First-principles data

LiSnBr$_3$ in Cmc2$_1$, No. 36, two-dimensional structure, 1 ML
functional: HSE12
calculated minimum vertical band gap: 4.065 eV

Hf$_2$Zr$_2$TiSe$_{10}$ in Cm, No. 8, two-dimensional structure, 1 ML
functional: DFT-r2SCAN
calculated minimum vertical band gap: 0.452 eV

potassium bisulfide in R3m, No. 160, (11$\bar{2}$0) slab, 4.9 Å thick layer
functional: r²SCAN+rVV10
calculated minimum vertical band gap: 3.782 eV

Mg$_2$ZrO$_4$ in C2/m, No. 12, (010) slab, 8.3 Å thick layer
functional: HISS+SOC
calculated minimum vertical band gap: 4.059 eV

SrAsH in P2$_1$/m, No. 11, (110) slab, 6.3 Å thick layer
functional: DFT-HSE06
calculated minimum vertical band gap: 1.970 eV

K2NiF4-type calcium orthosilicate in I4/mmm, No. 139, (001) slab, 5.8 Å thick layer
functional: HISS
calculated minimum vertical band gap: 4.985 eV

ordered Rb$_{0.5}$Li$_{0.5}$Br in Immm, No. 71, (001) slab, 7.7 Å thick layer
functional: DFT-PBEsol
calculated minimum vertical band gap: 3.948 eV

Te in P212121, (010) surface, 12.7 Å film
functional: DFT-HSE06
calculated minimum vertical band gap: 1.048 eV
observed: bulk Te (P3121): band gap 0.34 eV (crystalline Te)

ordered HfS$_{1.5}$Te$_{0.5}$ in C2/m, No. 12, two-dimensional structure, 4L
functional: HISS+SOC
calculated minimum vertical band gap: 0.830 eV

lithium metaplumbate, (010) surface slab, ≈14-Å-thick layer
functional: DFT-HSE06
calculated minimum vertical band gap: 2.514 eV

Y$_2$ScAlO$_6$ in R$\bar{3}$, No. 148, (11$\bar{2}$0) slab, 8.2 Å thick layer
functional: HSE03
calculated minimum vertical band gap: 4.889 eV

yttrium tribromide in R$\bar{3}$, No. 148
functional: HISS
calculated minimum vertical band gap: 5.822 eV
hole effective mass (harmonic mean over directions): 1.069 m₀

Cu$_2$ZrSSeTe in C2/m, No. 12, (001) slab, 14.0 Å thick layer
functional: DFT-PBEsol
remark: doubtful: the gap is so narrow that the bands may be crossed or inverted
calculated minimum vertical band gap: 0.063 eV

KNa$_2$P in Fm$\bar{3}$m, No. 225, (110) slab, 7.6 Å thick layer
functional: DFT-HSE06
calculated minimum vertical band gap: 0.640 eV

calcium dioxide, (001) surface slab, approx. thickness 14 Å, Sr instead of the outermost Ca
functional: DFT-HSE06
calculated minimum vertical band gap: 3.364 eV

CoPTe in P21/c, (010) surface, 5.8 Å film
functional: DFT-HSE06
calculated minimum vertical band gap: 0.973 eV

Ga2SSe2 in Cm
functional: DFT-PBEsol
calculated minimum vertical band gap: 0.592 eV

Ba2MgO3 in C2/c, (001) surface, 6.2 Å film
functional: HISS
calculated minimum vertical band gap: 4.218 eV

barium magnesium tetrafluoride in Cmcm, No. 63, (010) slab, 14.4 Å thick layer
functional: HISS+SOC
calculated minimum vertical band gap: 9.749 eV
observed: bulk BaMgF4 (Cmc21): optical gap 9.5 eV (absorption onset from transmission and excitation spectra)

Mg$_3$SnSe$_4$ in I$\bar{4}$2m, No. 121, (100) slab, 12.3 Å thick layer
functional: HSEsol
calculated minimum vertical band gap: 0.905 eV

CaMgF$_4$ in C2/c, No. 15, (010) slab, 10.8 Å thick layer
functional: GAM
calculated minimum vertical band gap: 6.668 eV

ordered Mg$_{0.5}$Cd$_{0.5}$S in P$\bar{4}$m2, No. 115, (100) slab, 14.2 Å thick layer
functional: HLE17
calculated minimum vertical band gap: 3.023 eV

ReSeTe in F$\bar{4}$3m, No. 216
functional: r²SCAN+rVV10
calculated minimum vertical band gap: 0.747 eV

Mo2SeTe3 in Cm, sheet, 1 layer
functional: v2-sregTM
calculated minimum vertical band gap: 1.175 eV

CaAg2S2 in P-3m1, (10-11) surface, 9.5 Å film
functional: DFT-HSE06
calculated minimum vertical band gap: 2.118 eV

Pb$_4$SnSe$_5$ in C2/m, No. 12, (100) slab, 18.6 Å thick layer
functional: DFT-HSE06
calculated minimum vertical band gap: 0.748 eV

InAlSe3 in R3m, sheet, 1 layer
functional: HSE06+D3(BJ)
calculated minimum vertical band gap: 1.676 eV
hole effective mass (harmonic mean over directions): 0.762 m₀

Ba$_2$SH$_2$ in P$\bar{3}$m1, No. 164, (10$\bar{1}$1) slab, 10.2 Å thick layer
functional: DFT-PBEsol
calculated minimum vertical band gap: 2.152 eV

BaSn$_2$Te$_3$ in P$\bar{1}$, No. 2, (010) slab, 7.0 Å thick layer
functional: DFT (LDA)
calculated minimum vertical band gap: 0.569 eV

Al2PN in Cm
functional: DFT-r2SCAN
calculated minimum vertical band gap: 2.944 eV

MgZn$_2$S$_2$Te in Imm2, No. 44, (100) slab, 6.0 Å thick layer
functional: HISS
calculated minimum vertical band gap: 2.902 eV

KCdBiCl6 in P312
functional: vdW-DF3-opt1
calculated minimum vertical band gap: 3.906 eV